First-principles data

Crystal  Space group  Case  Theory  Remark  Result  experimental value
In₃Al₃SiS₈  P222  element: In  r²SCAN  -  mean screening shift of In 3d5/2 0.93 eV  -
La₃SbP₂ (130) surface  Immm  -  r2SCAN+rVV10  -  surface energy 0.75 J/m2  -
TiWC₂  I4₁/amd  -  r²SCAN  -  formation energy -0.50 eV/atom  -
Sc5Te8  C2/m  (001) surface  r2SCAN+rVV10  -  surface energy 0.59 J/m2  -
Ni₂SnTe₂  P6₃/mmc  -  r²SCAN  -  density 7.64 g/cm³; energy above competing phases -29 meV/atom; cohesive energy 3.67 eV/atom; states at Fermi level 0.64 per eV per atom  -
Ta₃Co₂Si  Fd3̄m  -  r²SCAN  -  root-mean-square Fermi velocity 1.52 10⁵ m/s; plasma frequency along a 1.77 eV; plasma frequency along b 1.77 eV; plasma frequency along c 1.77 eV  -
silicon triboride (SiB₃)  Imma  -  HSE  -  calculated band gap 2.18 eV  band gap 2.0 eV (diffuse reflectance)
YSc₃Pt₄Sb₄  P4̄3m  -  r2SCAN+rVV10  -  volume 21.8 Å³/atom  -
Ta5W2C5  I4/mmm  -  r²SCAN  -  density 15.34 g/cm³; energy above competing phases 8 meV/atom; cohesive energy 8.38 eV/atom; states at Fermi level 0.48 per eV per atom  -
Sb4(AsN3)(N2)(N3)10  P1  no spin  r2SCAN+rVV10  -  calculated band gap 1.27 eV  -
CoIr₃  I4/mmm  -  r²SCAN  -  mean surface energy of the equilibrium shape 2.54 J/m²; flatness of the equilibrium shape 1; elongation of the equilibrium shape 1.01; sphericity of the equilibrium shape 0.92; formation energy of a 5 nm particle 0.284 eV per atom  -
bismuth(III) arsenate (BiAsO₄)  C2/c  -  r²SCAN  -  volume 11.4 Å³/atom  BiAsO4 (P21/c): volume 13.35 Å³/atom (diffraction)
Na₃Ge₃TaSi₂O₁₄ (001) surface  P1  -  r²SCAN  -  surface energy 0.99 J/m2  -
Cd₂In₂Te₅  C2  -  r²SCAN  -  electronic permittivity by r2SCAN 8.33  -
Ni2Rh3Pt10Ag3  P-3m1  -  r²SCAN  -  largest atomic moment 1.22 μB; magnetisation 0.23 T; size of the spin polarisation at Fermi level 14 %; lead of parallel spins over the best other order 7 meV per magnetic atom  -
Tb₃Cu₃AlSi₂ (111) surface  Cmc2₁  -  r²SCAN  -  surface energy 1.47 J/m2  -
ScFeOs₂Al₂ (0001) surface  P3̄m1  -  r²SCAN  -  work function 4.49 eV  -
Cs₁₅KLi₁₆Co₇O₂₈(CO₄)  P1  -  r2SCAN+U  -  bulk modulus 42 GPa  -
Hg₂Co₁₂Si₁₆O₄₁Cl₈  Cm  -  r2SCAN+U+rVV10  -  density 3.87 g/cm³; energy above competing phases 36 meV/atom  -
As₂S₉  R32  -  r2SCAN+rVV10, without spin-orbit coupling, at 300 K  -  density-of-states mass of the electrons 0.54 mₑ; density-of-states mass of the holes 10.95 mₑ  -
Fe8AuAl  P4/mmm  -  r²SCAN  the magnetic order is undecided  largest atomic moment 3.05 μB; magnetisation 1.96 T; size of the spin polarisation at Fermi level 45 %; lead of parallel spins over the best other order 0.0 meV per magnetic atom  -
Ba₄Mo₃S₇  Fm3̄m  -  HSE  -  calculated band gap 1.70 eV  -
silicon disulfide (SiS₂)  C2/c  -  r2SCAN+rVV10, without spin-orbit coupling, averaged at 300 K, over all directions  -  mean hole mass 1.83 mₑ  -
Ag₃Cd₂ScSn₁₂Te₁₈ (010) surface  P2/m  -  r²SCAN  -  surface energy 0.29 J/m2  -